{"compound": "NbAuAl2", "space_group": "P4/mmm, #123", "system": "under biaxial strain of -2% in the (100) plane", "method": "PET-OMat-S (machine-learned potential)", "remark": "without LO-TO splitting", "highest phonon wavenumber at q = 0 (without LO–TO splitting) [cm-1]": 340}
{"compound": "Mg4Zn2S3Se3", "space_group": "P3m1, #156", "method": "MACE-MPA-0 (machine-learned potential)", "remark": "without LO-TO splitting", "highest phonon wavenumber at q = 0 (without LO–TO splitting) [cm-1]": 349}
{"compound": "Cs2ZrCl6", "space_group": "P-3m1, #164", "method": "HSE12+SOC", "remark": "without LO-TO splitting", "highest phonon wavenumber at q = 0 (without LO–TO splitting) [cm-1]": 323}
{"compound": "RbIBr2", "space_group": "R-3m, #166", "method": "HSEsol", "remark": "without LO-TO splitting", "highest phonon wavenumber at q = 0 (without LO–TO splitting) [cm-1]": 173}
{"compound": "cubic Li3Sb", "method": "DFT-r2SCAN", "remark": "without LO-TO splitting", "highest phonon wavenumber at q = 0 (without LO–TO splitting) [cm-1]": 337}
{"compound": "SrLi2SiTe4", "space_group": "I222, #23", "method": "PET-OMat-S (machine-learned potential)", "remark": "without LO-TO splitting", "highest phonon wavenumber at q = 0 (without LO–TO splitting) [cm-1]": 346}
{"compound": "Ta2NbMo5", "space_group": "C2/m, #12", "method": "DFT-PBEsol", "remark": "without LO-TO splitting", "highest phonon wavenumber at q = 0 (without LO–TO splitting) [cm-1]": 262}
{"compound": "HfPdAl2", "space_group": "P4/mmm, #123", "method": "rev-vdW-DF2", "remark": "without LO-TO splitting", "highest phonon wavenumber at q = 0 (without LO–TO splitting) [cm-1]": 320}
{"compound": "IrRhAgGa", "space_group": "F-43m", "system": "on the lattice of IrRhZnGa", "method": "DFT-r2SCAN", "remark": "without LO-TO splitting", "highest phonon wavenumber at q = 0 (without LO–TO splitting) [cm-1]": 257}
{"compound": "Be2Hg2STe3", "space_group": "Pmm2, #25", "system": "under biaxial strain of -3% in the (001) plane", "method": "DFT-r2SCAN", "remark": "without LO-TO splitting", "highest phonon wavenumber at q = 0 (without LO–TO splitting) [cm-1]": 510}
{"compound": "Ba3SrN4I2", "space_group": "P1, #1", "method": "DFT-PBEsol", "remark": "without LO-TO splitting", "highest phonon wavenumber at q = 0 (without LO–TO splitting) [cm-1]": 1298}
{"compound": "cinnabar-type CdTe", "method": "PET-MAD-S 1.6 (machine-learned potential)", "remark": "without LO-TO splitting", "highest phonon wavenumber at q = 0 (without LO–TO splitting) [cm-1]": 159, "experimental value": "CdTe (F-43m): highest zone-centre phonon 141 cm⁻¹ (Raman scattering)"}
{"compound": "Pd3IrGeSi3", "space_group": "R3, #146", "method": "PET-OMat-S (machine-learned potential)", "remark": "without LO-TO splitting", "highest phonon wavenumber at q = 0 (without LO–TO splitting) [cm-1]": 261}
{"compound": "AgCuHgSnS4", "space_group": "I-4", "system": "+1.5% biaxial strain in the (100) plane, other dimensions held", "method": "MACE-MPA-0 (machine-learned potential)", "remark": "without LO-TO splitting", "highest phonon wavenumber at q = 0 (without LO–TO splitting) [cm-1]": 291}
{"compound": "VMoSe4", "space_group": "P-6m2", "method": "rVV10", "remark": "without LO-TO splitting", "highest phonon wavenumber at q = 0 (without LO–TO splitting) [cm-1]": 326}
{"compound": "RuSi", "space_group": "Pnma, #62", "system": "same cell size and shape as NiSi", "method": "DFT-r2SCAN", "remark": "without LO-TO splitting", "highest phonon wavenumber at q = 0 (without LO–TO splitting) [cm-1]": 471}
{"compound": "CsLaO2", "space_group": "P63/mmc, #194", "method": "r2SCAN+D4", "remark": "without LO-TO splitting", "highest phonon wavenumber at q = 0 (without LO–TO splitting) [cm-1]": 434}
{"compound": "CsAsN2", "space_group": "Fd-3m, #227", "method": "DFT-PBEsol", "remark": "doubtful: two programs disagree under PBEsol; without LO-TO splitting", "highest phonon wavenumber at q = 0 (without LO–TO splitting) [cm-1]": 1094}
{"compound": "BaNiAs2", "space_group": "Cmcm, #63", "method": "SevenNet-l3i5 (machine-learned potential)", "remark": "without LO-TO splitting", "highest phonon wavenumber at q = 0 (without LO–TO splitting) [cm-1]": 200}
{"compound": "Au2Ga2Se3S", "space_group": "Pm, #6", "method": "HSE06+D3", "remark": "without LO-TO splitting", "highest phonon wavenumber at q = 0 (without LO–TO splitting) [cm-1]": 364}
{"compound": "Ga4SnAs2Se", "space_group": "I-42m, #121", "method": "DFT (LDA)", "remark": "without LO-TO splitting", "highest phonon wavenumber at q = 0 (without LO–TO splitting) [cm-1]": 263}
{"compound": "B5PAs3Sb", "space_group": "R3m, #160", "method": "PET-OMat-S (machine-learned potential)", "remark": "without LO-TO splitting", "highest phonon wavenumber at q = 0 (without LO–TO splitting) [cm-1]": 750}
{"compound": "RuS2", "space_group": "P42/mnm, #136", "method": "DFT-HSE06", "remark": "without LO-TO splitting", "highest phonon wavenumber at q = 0 (without LO–TO splitting) [cm-1]": 490}
{"compound": "PtZrSe3Te", "space_group": "P3m1, #156", "method": "r2SCAN+rVV10", "remark": "without LO-TO splitting", "highest phonon wavenumber at q = 0 (without LO–TO splitting) [cm-1]": 253}